First-principles data

We ran PET-OMat-S (machine-learned potential) on LiAg2SbS4 (I-4) (+1% uniaxial strain along [110], other dimensions held) (remark: without LO-TO splitting) and found that its ω_max(Γ) is 333 cm⁻¹. When β-Sn (I4_1/amd) (-1.2% [100] uniaxial strain) is calculated with HSE12s (remark: without LO-TO splitting), the ω_max(Γ) is 133 cm⁻¹. Measurements on unstrained Sn (β-Sn, I41/amd) find a highest zone-centre phonon of 132.5 cm⁻¹ (Γ5 mode, neutron scattering). We ran GGA-PBEsol on trigonal Ga5AlN4As2 (P3m1) (remark: without LO-TO splitting) and found that its ω_max(Γ) is 610 cm⁻¹. We ran r²SCAN on monoclinic InGaSSe2 (Cc) (remark: without LO-TO splitting) and found that its ω_max(Γ) is 372 cm⁻¹. We ran rVV10 on monoclinic AgGeSeS2 (C2/m) (+1.5% equibiaxial strain in (001)) (remark: without LO-TO splitting) and found that its ω_max(Γ) is 365 cm⁻¹. We ran r²SCAN on rhombohedral NbMoCN (R3m) (remark: without LO-TO splitting) and found that its ω_max(Γ) is 697 cm⁻¹. When monoclinic Rb2HfCl2Br4 (C2/m) is calculated with PET-MAD-S 1.6+D3(BJ) (machine-learned potential) (remark: without LO-TO splitting), the ω_max(Γ) is 302 cm⁻¹. When rhombohedral K3RbBeAs2 (R3m) is calculated with r²SCAN (remark: without LO-TO splitting), the ω_max(Γ) is 786 cm⁻¹. We ran GGA-PBEsol on tetragonal BeZnTe2 (P-4m2) (remark: without LO-TO splitting) and found that its ω_max(Γ) is 470 cm⁻¹. We ran r²SCAN on CoSn-type NiIn (remark: without LO-TO splitting) and found that its ω_max(Γ) is 244 cm⁻¹. When tetragonal Ni2InAuSn2 (P-4m2) (at the lattice parameters of Cu2InAuSn2) is calculated with r²SCAN (remark: without LO-TO splitting), the ω_max(Γ) is 178 cm⁻¹. When rhombohedral Nb2Mo3Al (R-3m) is calculated with PET-OMat-S (machine-learned potential) (remark: without LO-TO splitting), the ω_max(Γ) is 473 cm⁻¹. We ran PET-MAD-S 1.6 (machine-learned potential) on TlSe-type InGaTe2 (+1% equibiaxial strain in (110)) (remark: without LO-TO splitting) and found that its ω_max(Γ) is 228 cm⁻¹. When orthorhombic Bi4Se3O4 (Amm2) (-3.6% equibiaxial strain in (010)) is calculated with SevenNet-0 (machine-learned potential) (remark: without LO-TO splitting), the ω_max(Γ) is 385 cm⁻¹. We ran r²SCAN on Cs3KAuI2Cl (Pm) (remark: without LO-TO splitting) and found that its ω_max(Γ) is 116 cm⁻¹. When monoclinic K4H2O2BrCl (Pm) is calculated with GGA-PBEsol (remark: without LO-TO splitting), the ω_max(Γ) is 3643 cm⁻¹. When rhombohedral KNaBa2Br6 (R3) is calculated with HSE (remark: without LO-TO splitting), the ω_max(Γ) is 128 cm⁻¹. We ran SevenNet-0 (machine-learned potential) on monoclinic Rb3LaBr6 (C2/m) (remark: without LO-TO splitting) and found that its ω_max(Γ) is 148 cm⁻¹. When orthorhombic Ga2AlN2P (Imm2) (+1% equibiaxial strain in (100)) is calculated with r²SCAN (remark: without LO-TO splitting), the ω_max(Γ) is 641 cm⁻¹. We ran N12 on CaO (-0.8% equibiaxial strain in (111)) (remark: without LO-TO splitting) and found that its ω_max(Γ) is 276 cm⁻¹. Experiment gives unstrained CaO (Fm-3m) a highest zone-centre phonon of 295 cm⁻¹ (infrared dielectric response). When tetragonal Sr2AlNbO6 (I4/m) is calculated with Hartree-Fock (remark: doubtful; without LO-TO splitting), the ω_max(Γ) is 917 cm⁻¹. We ran r²SCAN+rVV10 on trigonal SnI2 (P3m1) ([0001]–[1-100] shear strain: +1.12%) (remark: without LO-TO splitting) and found that its ω_max(Γ) is 152 cm⁻¹. When KBeAs (P-6m2) is calculated with GGA-PBEsol (remark: without LO-TO splitting), the ω_max(Γ) is 547 cm⁻¹. When BAl4SbAs4 (Imm2) (at 6 GPa) is calculated with GGA-PBEsol (remark: without LO-TO splitting), the ω_max(Γ) is 625 cm⁻¹. When monoclinic Ga2AlTe3 (C2/m) (+1.2% [010] uniaxial strain) is calculated with PET-OMat-S+D3(BJ) (machine-learned potential) (remark: without LO-TO splitting), the ω_max(Γ) is 369 cm⁻¹. When rhombohedral Na3ZnF6 (R3) is calculated with GGA-PBEsol (remark: without LO-TO splitting), the ω_max(Γ) is 436 cm⁻¹. We ran HSE on W2CuNi (Pmm2) (remark: doubtful: differences from other cells or methods may come from unequal k-meshes, smearings or other settings; without LO-TO splitting) and found that its ω_max(Γ) is 247 cm⁻¹. We ran N12 on tetragonal RhPdZnAl (P4mm) (at p = 12 GPa) (remark: without LO-TO splitting) and found that its ω_max(Γ) is 340 cm⁻¹. When trigonal HgZn3Se2Te2 (P3m1) is calculated with r²SCAN (remark: without LO-TO splitting), the ω_max(Γ) is 216 cm⁻¹. We ran HSE on ThCr2Si2-type SrCo2Si2 (I4/mmm) (+1% equibiaxial strain in (001)) (remark: without LO-TO splitting) and found that its ω_max(Γ) is 395 cm⁻¹. We ran r²SCAN on hexagonal Al5C3N (P6_3mc) (+1.5% equibiaxial strain in (10-10)) (remark: without LO-TO splitting) and found that its ω_max(Γ) is 859 cm⁻¹. As measured, unstrained Al5C3N (P63mc) has a highest zone-centre phonon of 855 cm⁻¹ (powder, Raman backscattering). When trigonal Mg2PbHgTe4 (P3m1) is calculated with SevenNet-0+D3(BJ) (machine-learned potential) (remark: without LO-TO splitting), the ω_max(Γ) is 250 cm⁻¹.